At the r2SCAN+rVV10 level, BiIn3Te4 (I4/mmm) shows a magnetization M of 0.00 μB/atom.

At the r2SCAN+rVV10 level, the (102) surface of La2NiSb (Pnma) shows a surface energy γ of 1.12 J/m^2.

According to r²SCAN, dysprosium ruthenium telluride (Dy4RuTe) (Pnma) has an E_f of -0.75 eV per atom.

According to r²SCAN, the (11-21) surface of nickel palladium arsenide (NiPdAs) (P-62m) (no spin) has a surface energy γ of 0.85 J/m^2.

As measured, Cs2Sn2O3 (Pnma) has a density of 4.84 g/cm³ (orthorhombic). At the r²SCAN level, Cs2Sn2O3 (Pnma) shows a ρ_calc of 4.71 g cm⁻³, an energy above the lowest-energy combination of other phases of -68 meV atom⁻¹ and a cohesive energy (E_coh) of 3.92 eV per atom.

At the HSE level, BaBPO5 (barium borophosphate) (P3_221) shows an E_f of -2.81 eV per atom.

According to r²SCAN, TaNb6In intermetallic (Pm-3) has a volume of 18.5 Å3/atom.

According to the study of a defect (r2SCAN, against HSE06's band edges), interstitial Mg in ilmenite-type ZnTiO3 (R-3) has a ΔEf of the defect at midgap under optimal growth conditions for its formation of 0.12 eV and a midgap interstitial formation energy E_form relative to the elemental phase of -2.82 eV.

According to HSE06 with spin-orbit coupling, silver zirconium telluride (Ag2ZrTe3) (C2/m) has a difference between the direct and fundamental band gaps (HSE06+SOC) of 0.22 eV and a SOC-induced band gap narrowing (HSE06) of 0.12 eV.

According to r2SCAN+rVV10, the (211) surface of CaB4 (calcium tetraboride) (P4/mbm) has a work function Φ of 4.08 eV.

According to r²SCAN, a neutral O vacancy in Lu3Al5O12 (Ia-3d) (O-rich) has an E_form of 6.92 eV.

According to r2SCAN+rVV10, the (30-31) surface of Hf3Sn (P63/mmc) has a surface energy γ of 1.89 J/m^2.

At the r2SCAN with the RPA's correction level, a neutral nitrogen vacancy in ordered Hf0.5Ti0.5N (P4/mmm) shows a V_N formation energy (RPA-corrected) of 3.10 eV.

At the r2SCAN+rVV10 level, scandium indium sulfide (Sc2InS) (R-3m) shows a volume of 20.6 Å3/atom.

At the an optimally tuned hybrid (PBE-based) level, Ag2Ti4O9 (C2/m) shows a tuned SR EXX fraction of 41.6 % and a mean-square spread of the Wannier orbital chosen for optimal tuning of 0.75 Å².

Experimentally, SiC (F-43m) has a volume of 10.35 Å³/atom (diffraction). According to r²SCAN, 3C-silicon carbide (F-43m) has a volume of 10.3 Å3/atom.